Compound	Space group	Method	V/N [A^3/atom]	experiment
AgBiGe2O6	C2/c, no. 15	r2SCAN meta-GGA	14.4	-
BaAuPuS3	Cmcm, no. 63	r2SCAN meta-GGA	25.0	-
Ba6CmO8	Fm-3m, no. 225	r2SCAN meta-GGA	21.6	-
TaNbBeB	Amm2, no. 38	r2SCAN meta-GGA	12.1	-
Ca6Bi3O2	I4/mmm, no. 139	r2SCAN+rVV10	25.7	-
Na4NdPu3S8	R-3m, no. 166	r2SCAN meta-GGA	24.0	-
SrPdBi	P63/mmc	r2SCAN+rVV10	28.3	-
Ba4PIBr2	P2/m, no. 10	r2SCAN+rVV10	37.2	-
Sr6Co2RuO12	C2/m	r2SCAN+U	13.3	-
Na4CeY3S8	R-3m, no. 166	r2SCAN meta-GGA	23.2	-
RbCO	I4/mmm	r2SCAN meta-GGA	18.4	-
Mg2MnPd3	C2/m	r2SCAN meta-GGA	15.4	-
Na3Tm2ScS6	C2/m, no. 12	r2SCAN meta-GGA	21.3	-
MgNbPd4	C2/m, no. 12	r2SCAN meta-GGA	15.5	-
C2HO2Cl3	P21/c, no. 14	r2SCAN+rVV10	17.1	volume 17.98 Å³/atom (105 K, diffraction)
AcNpTiO6	P312	r2SCAN+U	15.3	-